First-principles data

With r2SCAN, we obtain for a thin (0001)-oriented layer of Fe₃Co₂ (about 8 Å thick ({111} on the underlying cubic axes), with Ni for the outermost Co) a work function of 4.43 eV.

Calculations on an Y atom occupying a Zr lattice site (site 1 of 2) in Zr₂GeSiO₈ (#82) (1 in 4) with PBEsol yield a substitution energy of 2.06 eV.

With HSE03, we obtain for a nanosheet of ZnGeCl₆ an electron affinity of 4.93 eV.

Calculations on a neutral vacancy on the O sublattice (3-fold site) in α-anhydrous magnesium sulfate (36-atom cell, from the pure elements) with MACE-MPA-0 (machine-learned potential) yield a formation energy of 3.59 eV.

With GLLB-SC, we obtain for the (112̄0) surface plane of w-boron nitride (#186) (7.7 Å film) a computed smallest direct gap of 7.013 eV. As measured, BN (hexagonal layered, P63/mmc) has a smallest direct gap of 6.36 eV (film, 300 K, photocurrent excitation spectroscopy).

With PBEsol, we obtain for B₄P₃N (#215) a mean electron effective mass of 0.44 m_e.

With PBEsol, we obtain for the (110) surface plane of Rb₃BrI₂ (#123) (9.1 Å film) an ionization energy of 5.04 eV.

Calculations on the (10-10) surface of 2H-SiC (P63mc) (8.0 Å film, hydrogen-capped) with PBE+D3 yield an electron affinity of 1.87 eV.